Computed values

* HgZnCl4, two-dimensional crystal: GGA-PBE (remark: doubtful) lattice constant a 3.839 Å, lattice constant b 6.542 Å, mean distance to the nearest neighbour 2.502 Å, shortest distance from Zn to its first shell of neighbours 2.406 Å, longest distance from Zn to its first shell of neighbours 2.586 Å
* orthorhombic TiF2Cl2 in Cmmm: DFT-LDA (remark: doubtful) hole mass (harmonic mean over directions) 1.435 m_e
* 4H-ZnS in P63mc, +4.5% shear strain between [11-20] and [1-100]: GGA-PBEsol static dielectric constant 9.0; vs experiment: unstrained ZnS (cubic, F-43m): static permittivity 8.32
* rhombohedral BiFeO3, -4.5% (0001) biaxial strain, out-of-plane dimension fixed: GGA-PBE (remark: not the ground state) calculated band gap 0.00 eV
* trigonal In4Se3S in P3m1: PBE+D3(BJ) mean electron effective mass 0.08 m_e
* SiZr5N6 in C2/m: PET-MAD-S 1.6 (machine-learned potential) (remark: without LO-TO splitting) highest zone-center phonon frequency 595 cm-1
* zincblende SnGe: GGA-PBEsol density of states at the Fermi level 0.040 states/eV per atom
* tetragonal YTaO4 in P-4m2, P = 5 GPa: GGA-PBEsol lattice constant a 3.525 Å, lattice constant c 5.272 Å, density 8.463 g/cm³, mean distance to the nearest neighbour 2.088 Å, shortest distance from O to its first shell of neighbours 2.014 Å, longest distance from O to its first shell of neighbours 2.526 Å; vs experiment: YTaO4 (phase not stated) at ambient pressure: density 7.5 g/cm³ (Nb-activated phosphor)
* orthorhombic Na3ScAs2 in Cmmm, P = 2 GPa: GGA-PBE volume 28.3 Å³/atom
* SbNb2AsO10 in Pm, on the lattice of SbNb2VO10: r2SCAN meta-GGA calculated band gap 0.00 eV
* orthorhombic ScNbH2 in Pmmm, uniaxial strain ε = +0.8% along [100]: GGA-PBEsol volume 11.3 Å³/atom
* Hf4S7Se in Pm: PET-OMAD-S+D3(BJ) (machine-learned potential) formation energy -1.66 eV/atom
* GaAl3N4 in P3m1, +3% biaxial strain in the (0001) plane: GGA-PBEsol hole mass (harmonic mean over directions) 0.619 m_e, energy relative to the unstrained cell 24.90 meV/atom, mean in-plane stress, positive in tension 11.95 GPa
* orthorhombic YScAlN3 in Imm2, uniaxial strain ε = +2.4% along [001]: PET-OMat-S (machine-learned potential) volume 11.9 Å³/atom
* rock-salt ScBi in Fm-3m: r2SCAN meta-GGA density of states within about 0.2 eV of the Fermi level 0.153 states/eV per atom, mean Fermi velocity 6.305 10⁵ m/s
* WTe2, two-dimensional crystal: PBE+SOC electron affinity 3.67 eV
* β′-AgCd: SevenNet-0 (machine-learned potential) elastic constant C11 58.98 GPa, elastic constant C12 73.65 GPa, elastic constant C44 20.12 GPa
* orthorhombic NdGeSi in Imma, -4.5% (001) biaxial strain, out-of-plane dimension fixed: DFT-LDA calculated band gap 0.00 eV
* rhombohedral Y3Sc2Al2N7 in R3m, under biaxial strain of -1.5% in the (0001) plane: PET-OMat-S (machine-learned potential) volume 11.7 Å³/atom
* NaLaZr2O6 in Fm-3m: WC calculated smallest direct gap 2.696 eV
* face-centered cubic Ir: GGA-PBEsol volume 14.0 Å³/atom; vs experiment: volume 14.15 Å³/atom (diffraction)
* orthorhombic PdNiSi2 in Pmn2_1: SevenNet-0 (machine-learned potential) (remark: doubtful: it relaxed to a cell whose proportions differ from the given one's by over 8%; without LO-TO splitting) highest zone-center phonon frequency 372 cm-1
* cubic CuRu2P2I2 in F-43m, uniaxial strain ε = +0.5% along [111]: PET-MAD-S 1.6 (machine-learned potential) volume 22.1 Å³/atom
* tetragonal RuRh2Co2 in I4/mmm: GGA-PBEsol net magnetic moment 0.71 μB/atom
* trigonal Hg6SSe4Te in P3m1: GGA-PBE (remark: doubtful) elastic constant C44 11.31 GPa, Poisson's ratio (Hill average) 0.369, longitudinal speed of sound in a polycrystal 2.759 km/s, transverse speed of sound in a polycrystal 1.256 km/s, elastic Debye temperature 134.1 K
* orthorhombic SbNbO4 in Cmmm: GGA-PBE calculated smallest direct gap 0.426 eV; vs experiment: SbNbO4 (Pna21): band gap 3.12 eV (powder)
* inverse spinel MgGa2O4 in Imma, uniaxial strain ε = +0.75% along [001]: GGA-PBEsol longest distance from Mg to its first shell of neighbours 2.071 Å, mean transverse strain -0.256 %
* monoclinic Zn2InAl3O8 in Cm, under biaxial strain of -4.5% in the (010) plane: GGA-PBE lattice constant a 16.47 Å, lattice constant b 3.342 Å, lattice constant c 5.293 Å, density 5.214 g/cm³, mean distance to the nearest neighbour 1.884 Å, shortest distance from Al to its first shell of neighbours 1.819 Å
* Ga3AlIn2N6 in P31m, -3% uniaxial strain along [1-100]: GGA-PBEsol hole mass (harmonic mean over directions) 0.373 m_e, energy relative to the unstrained cell 8.526 meV/atom, uniaxial stress, positive in tension -7.374 GPa
* orthorhombic YScInN3 in Cmcm: WC calculated band gap 0.89 eV
* Nb in Fm-3m: GGA-PBE (remark: doubtful: the cell is unstable against strain in DFT) elastic constant C11 -21.22 GPa, elastic constant C12 257.5 GPa, elastic constant C44 -58.87 GPa
* monoclinic InVTe4 in P2/m: r2SCAN meta-GGA density of states within about 0.2 eV of the Fermi level 0.650 states/eV per atom, spin polarisation near the Fermi level 14.83 %, largest spin moment on one atom 1.551 μB